Calculated properties

Within rSCAN, Ga2S2Te in I4/mmm, tetragonal (at the lattice parameters of In2S2Te) is found to have a density of states within about 0.2 eV of the Fermi level of 0.907 states/eV per atom.
Within PBEsol, Al4PN3 in P-43m, cubic is found to have a density of 2.975 g/cm³, a mean distance to the nearest neighbour of 1.993 Å, a lattice constant a of 4.657 Å and a mean distance from the N site to its 4 nearest neighbours of 1.963 Å.
Within PBEsol, CsRbO in F-43m, cubic is found to have an energy of formation of -0.99 eV per atom.
Nb2O5 in I4/mmm was studied in PBE, where its density equals 3.299 g/cm³, its mean distance to the nearest neighbour equals 1.917 Å, its lattice constant a equals 5.267 Å, its lattice constant c equals 9.646 Å and its shortest distance from Nb to another atom equals 1.896 Å. Experimentally, Nb2O5 (phase not stated) has a density of 4.47 g/cm³ (theoretical (fully dense)).
Within PBEsol, MnFe3Pt2Co2 in Pmmm, orthorhombic is found to have a volume of 12.4 Å³ per atom.
Within PBE, CaBi2O4 in Imma, orthorhombic is found to have a lowest optical phonon at the zone centre (negative if imaginary) of -110.6 cm⁻¹, a mean electronic relative permittivity of 6.089 and a long-wavelength refractive index (mean over directions) of 2.467.
Within r2SCAN, MnSO4 in Cmcm (spins ferromagnetic) is found to have a volume of 12.0 Å³ per atom. When MnSO4 (Cmcm) is measured, the volume is 12.09 Å³/atom (diffraction).
Cs4SnS4 in P-43m, cubic (+1.5% [110] uniaxial strain) was studied in PET-MAD-S 1.6 (machine-learned potential), where its volume equals 38.6 Å³ per atom.
InGa4AlAs6 in P3m1, trigonal (-0.5% [0001] uniaxial strain) was studied in PBEsol, where its volume equals 23.5 Å³ per atom.
Within PBE, W2MoO9 in Cmmm, orthorhombic is found to have an energy of formation of -2.06 eV per atom.
ordered Zr0.5Ti0.5O2 in C2/m, monoclinic was studied in rigid-ion Morse (force field), where its volume equals 13.0 Å³ per atom.
Within rSCAN, Li7Mn4CoO12 in C2, monoclinic (remark: not the ground state) is found to have a net moment of 0.58 μB per atom.
ordered In0.25Ga0.25Al0.5N in P3m1, trigonal was studied in PBE, where its hole mass (harmonic mean over directions) equals 0.646 m_e.
Nb2CoNi in Pmmm was studied in PBE, where its density equals 8.889 g/cm³, its mean distance to the nearest neighbour equals 2.690 Å, its lattice constant a equals 2.774 Å, its lattice constant b equals 3.710 Å, its lattice constant c equals 5.508 Å and its mean distance from the Nb site to its 12 nearest neighbours equals 2.718 Å.
Within PBE+U, RbVWO6 in Ima2, orthorhombic is found to have a net moment of 0.00 μB per atom.
CdVN2 in R-3m, rhombohedral (at the lattice parameters of MnVN2) was studied in PBEsol, where its mean Fermi velocity equals 1.874 10⁵ m/s and its largest spin moment on one atom equals 0.756 μB.
Within PBEsol, Al2Zr2O7 in C2/m is found to have a mean electron mass of 1.11 electron masses.
Sn2CGe in P3m1, trigonal was studied in PBEsol, where its elastic constant C13 equals 48.43 GPa, its elastic constant C33 equals 156.9 GPa, its elastic constant C44 equals 31.33 GPa, its Poisson's ratio (Hill average) equals 0.312, its Vickers hardness (empirical estimate) equals 4.796 GPa and its longitudinal speed of sound in a polycrystal equals 4.349 km/s.
Ga2Al3BP6 in P3m1, trigonal was studied in PET-OMAD-S (machine-learned potential), where its volume equals 18.8 Å³ per atom.
Within PET-OMat-S (machine-learned potential), ScTaB2 in Pmn2_1, orthorhombic ((010)-plane biaxial strain: +1.5%) is found to have an energy relative to the unstrained cell of 7.660 meV/atom and a mean in-plane stress, positive in tension of 6.448 GPa.
ordered In0.5Ga0.5N in P3m1, trigonal was studied in LDA (remark: without LO-TO splitting), where its top optical phonon equals 668 cm⁻¹.
Within PBE, octalithium plumbate in R-3, rhombohedral is found to have a static permittivity of 12.9.
A sheet of MoSe2 (on the lattice of MoS2) was studied in PBEsol, where its electron affinity equals 3.96 eV.
Within LDA, MnCoPd3Pt3 in P-4m2, tetragonal is found to have a density of states within about 0.2 eV of the Fermi level of 1.379 states/eV per atom, a spin polarisation near the Fermi level of -34.81 % and a largest spin moment on one atom of 3.639 μB.
Within AM05, Mg5ZnO6 in C2/m (remark: doubtful: it includes the strain energy of another functional's geometry) is found to have an energy of formation of -2.42 eV per atom.
Fe3Pd4Pt in I4/mmm, tetragonal (at the lattice parameters of Fe3Co4Pt) was studied in LDA, where its mean distance to the nearest neighbour equals 2.411 Å and its mean distance from the Pd site to its 13 nearest neighbours equals 2.556 Å.
HfNbO4 in P-4m2 (+0.75% uniaxial strain along [100]) was studied in r2SCAN, where its density of states within about 0.2 eV of the Fermi level equals 0.663 states/eV per atom.
Within PBEsol, M'-YTaO4 in P2/c (-2% uniaxial strain along [010]) is found to have a hole mass (harmonic mean over directions) of 1.918 m_e.
ordered Sc0.75In0.25N in Cmmm, orthorhombic (uniaxial [001] strain of +2%, laterally clamped) was studied in GW (G0W0 from PBE), where its calculated band gap equals 1.66 eV.
HfZr2TiN4 in Imm2 (+0.75% biaxial strain in the (001) plane) was studied in PET-MAD-S 1.6 (machine-learned potential), where its volume equals 11.4 Å³ per atom.
Within PBE, NaSr3BiO6 in R-3c, rhombohedral (+1.2% [1-100] uniaxial strain) is found to have an energy relative to the unstrained cell of 0.576 meV/atom and a uniaxial stress, positive in tension of 1.121 GPa.
Within PBE+D3(BJ), ScSe in P-3m1 (+2% biaxial strain in the (0001) plane) is found to have a strain normal to the (0001) plane of -1.514 %.